DFT results

When ZnGeSb2 (P-4m2) is calculated with r2SCAN, the shear modulus G is 30 GPa and the Young's modulus of elasticity is 75 GPa.
We ran r2SCAN+rVV10 on MgMoTeO6 (P21212, No. 18) and found that its shear modulus G is 37 GPa and its Young's modulus of elasticity is 94 GPa.
We ran r2SCAN on LiAl2O4 (Fd-3m) and found that its shear modulus G is 66 GPa and its Young's modulus of elasticity is 171 GPa.
We ran r2SCAN on Mo2MnRu3Al2 (Pn-3m, No. 224) and found that its shear modulus G is 99 GPa and its Young's modulus of elasticity is 259 GPa.
We ran r2SCAN on CaCoN (P42/mmc, No. 131) and found that its shear modulus G is 59 GPa and its Young's modulus of elasticity is 151 GPa.
When Fe3TcO8 (C2, No. 5) is calculated with r2SCAN, the shear modulus G is 46 GPa and the Young's modulus of elasticity is 114 GPa.
When ScMoF6 (Fm-3m) is calculated with r2SCAN, the shear modulus G is 39 GPa and the Young's modulus of elasticity is 104 GPa.
When CaMn4Al8 (I4/mmm, No. 139) is calculated with r2SCAN, the shear modulus G is 68 GPa and the Young's modulus of elasticity is 160 GPa.
We ran r2SCAN+rVV10 on B3 AlSb and found that its shear modulus G is 32 GPa and its Young's modulus of elasticity is 82 GPa. Measurements on AlSb (F-43m) find a shear modulus of 31.9 GPa and a Young's modulus of 83 GPa (polycrystal, 298 K).
We ran r2SCAN on Ca2CuNiN2 (P42/mnm, No. 136) and found that its shear modulus G is 55 GPa and its Young's modulus of elasticity is 141 GPa.
When SrCaRu2Os2As4 (C222, No. 21) is calculated with r2SCAN, the shear modulus G is 42 GPa and the Young's modulus of elasticity is 106 GPa.
When CoCu (P-6m2, No. 187) is calculated with r2SCAN, the shear modulus G is 70 GPa and the Young's modulus of elasticity is 186 GPa.